Simulation summary

| compound | space group | case | theory | remark | result | expt. |
|---|---|---|---|---|---|---|
| CrGa2Ir | Fm-3m, cubic | ruthenium-on-iridium substitution, 1 in every 8 substituted | r²SCAN | - | DOS within ~0.4 eV of EF 0.334 states/eV per atom; degree of spin polarisation around EF 49.13 %; net spin magnetisation per cell 25.71 μB; highest spin moment of any atom 3.335 μB | - |
| Al3NbPd2 | P4/mmm, tetragonal | (101) surface, 14.1 Å thick | WC | - | workfunction 4.5 eV | - |
| CsSe2TeTl | C2/m, monoclinic | (010) surface, 8.1 Å thick | HSE06 | - | calculated minimum vertical band gap 0.638 eV | - |
| Cs4CuRbSb2 | R-3m, rhombohedral | neutral copper on the antimony site, 32 atoms per supercell | mTASK | - | net spin magnetisation per cell 0.000 μB; highest spin moment of any atom 0.000 μB | - |
| AgAu2Zn | R-3m, rhombohedral | (11-20) surface, 13.1 Å thick | HSE06 | - | DOS within ~0.2 eV of EF 0.231 states/eV per atom | - |
| CrCo2Ga | Fm-3m | Si substituting for Ga, 1 in 8 | r²SCAN | - | degree of spin polarisation around EF 65.66 %; net spin magnetisation per cell 25.44 μB; highest spin moment of any atom 1.876 μB | - |
| Bi2Fe4O9 | Pbam | - | HSE06 | not the ground state | calculated largest spacing between adjacent energy levels near the Fermi level 2.809 eV; calculated ε(lowest unoccupied) − ε(highest occupied) 2.809 eV; highest spin moment of any atom 4.256 μB | optical gap = 2.13 eV (mullite-type, powder, direct transition, calcined above 873 K, diffuse reflectance), ordered moment = 3.73 μB (single crystal, for Fe, 15 K, single-crystal neutron diffraction) |
| AgAsO3 | R-3, rhombohedral | - | HSE06 | - | calculated largest spacing between adjacent energy levels near the Fermi level 2.208 eV; calculated ε(lowest unoccupied) − ε(highest occupied) 2.208 eV | - |